## orthorhombic LaV2PbO6 [Cmmm, No. 65]
PBE+U results
volume: 12 Å³/atom

## rhombohedral ZrCl [R-3m, No. 166]
LDA results
volume: 21 Å³/atom
experiment: volume = 22.37 Å³/atom (diffraction)

## cubic NaS [Pm-3m, No. 221], at p = 6 GPa
PET-OMat-S (machine-learned potential) results
volume: 17 Å³/atom
experiment: NaS (R-3m) at ambient pressure: volume = 26.23 Å³/atom (diffraction)

## hexagonal Y2MnFeO6 [P-6m2, No. 187], at p = 8 GPa
PET-OMat-S (machine-learned potential) results
remark: not the ground state
volume: 12 Å³/atom

## trigonal Te [P3_221, No. 154], +1% strain applied along the [1-100] axis
optB86b-vdW results
volume: 33 Å³/atom
experiment: unstrained Te (P3221): volume = 33.77 Å³/atom (diffraction)

## Ti5NbC3N3 [P3m1]
MACE-MPA-0 (machine-learned potential) results
volume: 10 Å³/atom

## trigonal In2GaPAs2 [P3m1, No. 156], +3% strain applied along the [0001] axis
PBEsol results
volume: 26 Å³/atom

## cubic TiGe [F-43m, No. 216]
PBEsol results
volume: 24 Å³/atom

## cubic C [Ia-3, No. 206], ε_biax = -2.4% in the (110) plane
SevenNet-l3i5+D3(BJ) (machine-learned potential) results
volume: 5 Å³/atom
experiment: unstrained C (Fd-3m): volume = 5.67 Å³/atom (293 K, diffraction)

## orthorhombic ordered Hf0.5Zr0.5As2 [Pmn2_1, No. 31]
MACE-MPA-0 (machine-learned potential) results
volume: 19 Å³/atom

## cubic Eu4NiGa12 [Im-3m, No. 229]
PBE+U results
volume: 20 Å³/atom

## alpha-Bi2O3 [P2_1/c, No. 14]
PBEsol results
volume: 16 Å³/atom
experiment: volume = 16.47 Å³/atom (diffraction)

## cubic Tl2WCl6 [Fm-3m, No. 225]
r2SCAN results
volume: 26 Å³/atom

## AuCu3-type ScIn3 [Pm-3m], -1% biaxial strain in the (001) plane
PBEsol results
volume: 22 Å³/atom
experiment: unstrained ScIn3 (Pm-3m): volume = 22.18 Å³/atom (diffraction)

## trigonal MnPdTe2 [P-3m1, No. 164], -1.5% strain applied along the [0001] axis
SevenNet-0 (machine-learned potential) results
volume: 23 Å³/atom

## NbHf3O8 [C222]
PBEsol results
volume: 14 Å³/atom